DFT results

Bi1 Mg1 Sb1 [P4/nmm]
functional: r2SCAN+rVV10
density ρ: 6.72 g cm⁻³
energy relative to the most stable decomposition products: 349 meV per atom
cohesive energy: 2.31 eV atom⁻¹
total density of states (TDOS) at EF: 0.33 per eV per atom

As4 Ga4 Hg1 Se1 [R3m]
functional: r2SCAN+rVV10
bulk modulus B0: 70 GPa

Ge1 Pb1 Se2 [Pmc2_1]
functional: HSE06 hybrid DFT
computed bandgap energy: 0.68 eV

Bi1 Mn1 O5 V1 [P-1], neutral O vacancy
functional: r2SCAN meta-GGA
change in total supercell magnetisation on introducing a vacancy: 0.00 Bohr magnetons

N3 Nb2 [Pnma]
functional: r2SCAN meta-GGA
heat of formation: -1.13 eV atom⁻¹

Ba7 O32 V1 W8 [P1], (032) face
functional: r2SCAN meta-GGA
surface energy γ: 0.49 J/m^2

Br6 Hf1 Mn1 [P-31c]
functional: r2SCAN+rVV10
magnetic moment per atom: 0.00 μB/atom

Al6 B1 Fe10 [P-31m]
functional: r2SCAN meta-GGA
heat of formation: -0.12 eV atom⁻¹

Pt6CuGa [Fm-3m], (211) surface
functional: r2SCAN meta-GGA
surface energy γ: 1.77 J/m^2

K1 Li1 Mg1 Te2 [P2/m]
functional: r2SCAN meta-GGA
volume per atom: 31.6 A^3/atom

Nb5 V2 [I4/mmm], (110) face
functional: r2SCAN meta-GGA
WF: 4.46 eV

Ge2 Re1 [C2/m], (40-1) face
functional: r2SCAN meta-GGA
surface energy γ: 1.62 J/m^2

Gd1 I1 Se1 [Pmmn], (001) face
functional: r2SCAN meta-GGA
surface energy γ: 0.02 J/m^2

Cd1 Mg1 Se1 Te1 [R3m]
functional: HSE06 hybrid DFT
computed direct gap Eg^dir: 1.83 eV
computed band gap including spin-orbit coupling: 1.53 eV

C1 Hf2 N1 [R-3m], B interstitial
functional: r2SCAN meta-GGA
remark: with one N atom pushed out of its site, sensitive to the k-mesh
binding energy of a single interstitial B atom: -3.75 eV

Al2SiSe [I-42d]
functional: r2SCAN meta-GGA
electron DOS mass: 0.63 mₑ
hole DOS mass: 2.28 mₑ
minimum energy separation to the next conduction band for states near the CBM: 0.00 eV
m*e along the lightest axis: 0.39 mₑ
heaviest principal electron mass: 0.46 mₑ
splitting between the spin-up and spin-down conduction band minima: 0.00 eV

Cs8K8AgPb15Cl48 [P1]
functional: r2SCAN+rVV10
density ρ: 4.01 g cm⁻³
energy relative to the most stable decomposition products: 38 meV per atom
cohesive energy: 3.34 eV atom⁻¹
total density of states (TDOS) at EF: 0.15 per eV per atom

calcium tungstate (CaWO4) [C2/c]
functional: HSE06 hybrid DFT
computed bandgap energy: 4.93 eV

Ga1 Ge1 Se1 [R-3m]
functional: r2SCAN+rVV10
magnetic moment per atom: 0.00 μB/atom

tantalum triselenide (TaSe3) [P2_1/m], (10-2) face
functional: r2SCAN+D4
WF: 5.31 eV

TaMnAl [Imma]
functional: r2SCAN meta-GGA
maximum atomic magnetic moment μ_max: 2.92 Bohr magnetons
magnetization: 0.00 T
magnitude of the spin polarisation P at the Fermi energy: 0.00 %
lowest energy among non-FM spin configurations, referenced to FM: -139 meV per magnetic atom

ditellurium pentoxide (Te2O5) [P2_1]
functional: r2SCAN+rVV10
density ρ: 5.78 g cm⁻³
energy relative to the most stable decomposition products: -1 meV per atom
cohesive energy: 3.81 eV atom⁻¹
experiment: density 5.69 g/cm³

Co1 Fe6 Ge1 [P4/mmm]
functional: r2SCAN meta-GGA
maximum atomic magnetic moment μ_max: 2.79 Bohr magnetons
magnetization: 2.18 T
magnitude of the spin polarisation P at the Fermi energy: 43 %
lowest energy among non-FM spin configurations, referenced to FM: 74 meV per magnetic atom

Au [Fm-3m], (211) surface
functional: RPBE
WF: 4.94 eV
experiment: Au (Fm-3m): work function 5.1 eV (photoelectric)

Pd3 Sb1 Sn2 [Cmcm], (010) face
functional: r2SCAN meta-GGA
ΔE_CO* (r2SCAN): -0.66 eV

Ni2 O9 V4 [Cc]
functional: HSE06 hybrid DFT
magnetic moment per atom: 0.13 μB/atom

Pt3 W5 [Cmmm]
functional: r2SCAN meta-GGA
magnetic moment per atom: 0.00 μB/atom

Cu2 S2 Se2 Si1 Zn1 [C2]
functional: r2SCAN meta-GGA
volume per atom: 19.4 A^3/atom

Nd4Sb3 [I-43d]
functional: r2SCAN+rVV10
volume per atom: 30.2 A^3/atom
experiment: volume 29.38 Å³/atom (diffraction)

Ag24 S32 Sb7 V1 [Cm]
functional: r2SCANh
heat of formation: -0.25 eV atom⁻¹

B4 Nb1 Ti1 [P6/mmm]
functional: r2SCAN+rVV10
volume per atom: 8.8 A^3/atom

Ba2 Si1 Te4 [P2_1/m]
functional: HSE06 hybrid DFT
computed direct gap Eg^dir: 1.90 eV
computed band gap including spin-orbit coupling: 1.67 eV